Calculated properties

Within DFT-r2SCAN, vanadium monoxide (112̄0) [R3̄m] (film thickness 5.3 Å) (remark: doubtful) is found to have a theoretical minimum direct band gap of 0.230 eV.
Within r2SCAN+rVV10, a neutral Zn vacancy in Ni5ZnAl2 [Cmmm] (32-atom cell, from the pure elements) is found to have a formation enthalpy of 2.3 eV.
An I atom occupying a S lattice site (I_{S}) in 2H-tantalum(IV) sulfide (substitution level 1/16) was studied in HSE06+D3(BJ) (remark: doubtful: the cells may differ in a second way, such as a distortion that only some of them made, so their differences needn't come from the stated change), where its density of electronic states g(E) within roughly 0.4 eV on either side of the Fermi level equals 0.352 states/eV per atom.
Within HSE12, a (100) film of CaPd2InGa (about 9 Å thick (on the ordered crystal's own axes)) is found to have a theoretical band gap of 0.0 eV.
A S atom occupying a Bi lattice site (S_{Bi}) in hexagonal potassium bismuthide [P6₃/mmc] (substitution level 1/6) was studied in DFT-PBEsol (remark: doubtful), where its net spin magnetic moment per cell equals 0.258 μ_B and its maximum spin magnetic moment on a single atom equals 0.008 μ_B.
Within DFT-r2SCAN, Ti₄Co₃Pd [C2/m] is found to have a theoretical band gap of 0.0 eV.
gallium niobate (110) [I4₁md] (film thickness 4.6 Å) was studied in DFT-HSE06, where its theoretical minimum direct band gap equals 5.080 eV.
Experimentally, undoped ZnSe (wurtzite, P63mc) has a band gap of 2.83 eV. A Ta atom occupying a Zn lattice site (Ta_{Zn}) in hexagonal zinc(II) selenide (dopant: Ta, 12.5%) was studied in DFT-r2SCAN, where its theoretical maximum gap around the Fermi energy equals 1.220 eV and its theoretical HOMO-LUMO energy gap ΔEHL equals 0.000 eV.
A (10-10) film of YPt2Ga (about 11 Å thick (on the ordered crystal's own axes), with Pd for the outermost Pt) was studied in WC, where its density of electronic states g(E) within roughly 0.2 eV on either side of the Fermi level equals 0.540 states/eV per atom.
TiV₂Ir (110) [Ama2] (film thickness 7.8 Å) was studied in r2SCAN+SOC, where its electron work function equals 4.1 eV.
Within DFT (LDA), CsKAl₂Te₄ [C2] is found to have a theoretical band gap of 1.8 eV.
Within r2SCAN+SOC, In₂BSb₃ (100) [I4̄m2] (film thickness 8.5 Å) is found to have a density of electronic states g(E) within roughly 0.2 eV on either side of the Fermi level of 0.144 states/eV per atom.
Within DFT-HSE06, IrAl₆Si₂ [P31m] is found to have a density of electronic states g(E) within roughly 0.4 eV on either side of the Fermi level of 0.179 states/eV per atom.
Within DFT-PBEsol, CoSn₄ (100) [P4/nbm] (film thickness 12.4 Å) is found to have a theoretical band gap of 0.0 eV.
Zr2RuOsFe2Sn2 [P-42m] was studied in AM05 (remark: doubtful: it includes the strain energy of another functional's geometry), where its formation energy referenced to the P4̄3m phases of ZrRuFeSn and ZrOsFeSn equals -0.463 meV per atom.
In the lab, undoped SbSI (paraelectric orthorhombic Pnma) shows a band gap of 1.89 eV (single crystal, 300 K, optical absorption spectroscopy). A neutral Cu interstitial in paraelectric SbSI [Pnma] (24-atom cell) was studied in rVV10, where its theoretical maximum gap around the Fermi energy equals 1.181 eV and its theoretical HOMO-LUMO energy gap ΔEHL equals 0.000 eV.